With r2SCAN, we obtain for intermetallic Zr2Nb5 (No. 166) (remark: without LO-TO splitting) a highest optical phonon frequency at Γ of 184 cm⁻¹.
With HSE06, we obtain for ZnCuY2As2O2 (No. 115) ((110) plane strained biaxially by +1.6%) (remark: without LO-TO splitting) a highest optical phonon frequency at Γ of 541 cm⁻¹.
Calculations on Ag2MnPbSe4 (silver manganese lead selenide) (No. 121) with r2SCAN (remark: without LO-TO splitting) yield a highest optical phonon frequency at Γ of 231 cm⁻¹.
With r²SCAN+D3(BJ), we obtain for RbCsCaH4 (I4mm) (remark: without LO-TO splitting) a highest optical phonon frequency at Γ of 1130 cm⁻¹.
With PBEsol, we obtain for ordered In0.5Ga0.5Sb (No. 156) (remark: without LO-TO splitting) a highest optical phonon frequency at Γ of 205 cm⁻¹.
With PET-OMat-S (machine-learned potential), we obtain for α-InCuSe2 ((110) plane strained biaxially by +2.4%) (remark: without LO-TO splitting) a highest optical phonon frequency at Γ of 189 cm⁻¹. Measurements on unstrained InCuSe2 (I-42d) find a highest zone-centre phonon of 212 cm⁻¹ (unpolarised far-infrared reflectivity).
With r2SCAN, we obtain for L21 AlRu2Nb ((001) plane strained biaxially by +1%) (remark: without LO-TO splitting) a highest optical phonon frequency at Γ of 307 cm⁻¹.
With SevenNet-l3i5 (machine-learned potential), we obtain for Mo2InGaO8 (Imm2) (remark: without LO-TO splitting) a highest optical phonon frequency at Γ of 752 cm⁻¹.
With PBEsol, we obtain for Mg2Bi2O7 (magnesium bismuth oxide) (No. 12) (remark: without LO-TO splitting) a highest optical phonon frequency at Γ of 780 cm⁻¹.
Calculations on intermetallic Fe2Ni3Cu (No. 123) with PBEsol (remark: without LO-TO splitting) yield a highest optical phonon frequency at Γ of 298 cm⁻¹.
With PET-OMAD-S+D3(BJ) (machine-learned potential), we obtain for BeSe (beryllium selenide) (No. 129) (remark: without LO-TO splitting) a highest optical phonon frequency at Γ of 621 cm⁻¹. Measurements on BeSe (F-43m) find a highest zone-centre phonon of 501 cm⁻¹ (film, Raman scattering).
With PBEsol, we obtain for CuSrSeF (No. 129) (uniaxially strained by -1% along [110]) (remark: without LO-TO splitting) a highest optical phonon frequency at Γ of 308 cm⁻¹.
With LDA, we obtain for TaAu3SSe3 (No. 160) (remark: without LO-TO splitting) a highest optical phonon frequency at Γ of 363 cm⁻¹.
Calculations on CuO (copper oxide) (No. 131) with MACE-MPA-0 (machine-learned potential) (remark: without LO-TO splitting) yield a highest optical phonon frequency at Γ of 459 cm⁻¹. When CuO (monoclinic tenorite, C2/c) is measured, the highest zone-centre phonon is 633.5 cm⁻¹ (powder, in situ Raman).
With PBEsol, we obtain for Rb2PdF5 (P4/mmm) (at 7.5 GPa) (remark: without LO-TO splitting) a highest optical phonon frequency at Γ of 585 cm⁻¹.
With rVV10, we obtain for Pb2S3 (lead sulfide) (No. 166) (remark: without LO-TO splitting) a highest optical phonon frequency at Γ of 215 cm⁻¹.